1. ScLaRb2S4 (P-3m1, trigonal): optB88-vdW atomic volume 27.6 Å^3/atom
2. In2AlPSb2 (Cm): r2SCAN lowest zone-centre optic mode frequency (negative when imaginary) 51.64 cm⁻¹
3. HgCaBr2 (R-3m, rhombohedral), on the lattice of CaHgI2: r2SCAN computed VBM–CBM gap 3.80 eV
4. MgCaAsI (R-3m, rhombohedral), on the lattice of CaMgSbI: rVV10 lowest zone-centre optic mode frequency (negative when imaginary) 33.08 cm⁻¹
5. CuCoP (P4/nmm): HSE06 atomic volume 12.0 Å^3/atom
6. Ca4TeSeF4 (Cmmm, orthorhombic): Hartree-Fock+SOC (remark: doubtful: it includes the strain energy of another functional's geometry) formation energy referenced to the I4/mmm phases of Ca2TeF2 and Ca2SeF2 8.885 meV per atom
7. PdSrP (I4_1md, tetragonal): r2SCAN lowest zone-centre optic mode frequency (negative when imaginary) 101.4 cm⁻¹
8. Zn2NiCo (I4/mmm, tetragonal): HSE06 computed VBM–CBM gap 0.00 eV
9. W2NiAl3 (R-3m): LDA electronic DOS in a window of about ±0.2 eV centered on the Fermi energy 0.415 states/eV per atom
10. Al4CdCa (F-43m, cubic): PET-OMAD-S (machine-learned potential) atomic volume 20.0 Å^3/atom
11. orthorhombic PtSi (Pnma): mBEEF atomic volume 14.6 Å^3/atom [observed: volume = 14.79 Å³/atom (diffraction)]
12. InLuY2Mg2 (P-3m1, trigonal), +1.5% biaxial strain in the (0001) plane: BLYP atomic volume 27.9 Å^3/atom
13. ZnAsS3 (C2/m, monoclinic): r²SCAN+D3(BJ) direction-averaged hole mass m_h (harmonic mean) 0.678 m_0
14. MgRuGa (Pmmm), +0.8% biaxial strain in the (100) plane: HSE06 (remark: without LO-TO splitting) highest-frequency Γ mode without LO–TO splitting 304 cm⁻¹
15. Si5C (Imm2, orthorhombic), at 1.5 GPa: r2SCAN computed VBM–CBM gap 0.00 eV
16. AlB2-type magnesium diboride: PBEsol (remark: doubtful: two programs disagree under PBEsol) 300 K lattice-scattering resistivity in the basal plane 5.902 uOhm cm, ρ_c (phonon-limited, 300 K) 5.606 uOhm cm, e-ph coupling constant 0.592 [observed: resistivity = 14.4 μΩ cm (polycrystal, 300 K, fully dense, minor MgO, four-probe), resistivity = 9.6 μΩ cm (polycrystal, 300 K), electron–phonon coupling constant = 0.89 (polycrystal, 87.7% dense, by McMillan's formula, McMillan formula with Tc = 39 K)]